Computed values

With r2SCAN, we obtain for PtNiGeSi (space group Pmc2₁, #26) a ρ(300 K) of 17 uOhm cm.
With PBEsol, we obtain for CaSn (space group Cmcm) a cell parameter a of 4.742 Å, a b-axis length of 11.45 Å, a lattice constant c of 4.327 Å, a density ρ of 4.491 g/cm^3 and a mean nearest-neighbour distance of 3.062 Å. Experimentally, it has a = 4.81, b = 11.54, c = 4.35 Å (base-centered orthorhombic Cmcm, single crystal, single-crystal X-ray diffraction, on the paper's own axes).
With WC, we obtain for In₂GaP₂Sb (space group Cm, #8) (remark: doubtful: it includes the strain energy of another functional's geometry) an E_form of -0.2 eV per atom.
With DD-RSH-CAM, we obtain for MoN2 (space group P63/mmc) (-1.2% uniaxial strain along [11-20]) a computed band gap of 1.5 eV.